[optB88-vdW] half-Heusler SnPtMn: site-resolved spin magnetic moment of Mn = 3.71 μB [experiment: ordered moment = 3.52 μB (cubic half-Heusler, for Mn, 2 K, powder neutron diffraction)]
[LAK] sursassite Mn2Al3Si3O14H3: site-resolved spin magnetic moment of Mn = 4.29 μB
[r²SCAN+D4] MnCsBr3 in P63/mmc: site-resolved spin magnetic moment of Mn = 4.47 μB [experiment: ordered moment = 3.3 μB (for Mn, neutron diffraction)]
[PBE] Mn2BaSb2 in I4/mmm: site-resolved spin magnetic moment of Mn = 3.70 μB [experiment: ordered moment = 3.83 μB (for Mn, at 6 K, by neutron diffraction, on a single crystal)]
[PBE+D3] Mn3Sm2Sb4S12 in C2/m (remark: D3 may have made this false; 4f moments left out): site-resolved spin magnetic moment of Mn = 3.95 μB
[BLYP] cubic perovskite KMnF3 in Pm-3m: site-resolved spin magnetic moment of Mn = 4.16 μB [experiment: ordered moment = 5 μB (perovskite, for Mn)]
[PBE] NiMn in P4/mmm: site-resolved spin magnetic moment of Mn = 3.08 μB, site-resolved spin magnetic moment of Ni = 0.00 μB [experiment: NiMn (tetragonal, P4/mmm): ordered moment = 4 μB (for Mn, 0 K)]
[PBEsol] L12 IrMn3 in Pm-3m: site-resolved spin magnetic moment of Mn = 2.31 μB [experiment: ordered moment = 2.6 μB (L12 (AuCu3 type), for Mn)]
[r²SCAN+rVV10] α-MnSO4: site-resolved spin magnetic moment of Mn = 4.19 μB [experiment: ordered moment = 4.8 μB (for Mn, 4.2 K, neutron powder diffraction)]
[LDA] SnMn3 in P63/mmc: site-resolved spin magnetic moment of Mn = 1.59 μB [experiment: ordered moment = 3 μB (for Mn, by neutron diffraction)]
[HSEsol] hexagonal Mn3Ge in P63/mmc: site-resolved spin magnetic moment of Mn = 4.20 μB [experiment: ordered moment = 2.4 μB (D0_19, for Mn, 77 K, composition Mn3.4Ge)]
[OFR2] hauerite (MnS2): site-resolved spin magnetic moment of Mn = 4.02 μB [experiment: ordered moment = 5 μB (for Mn, 4.2 K)]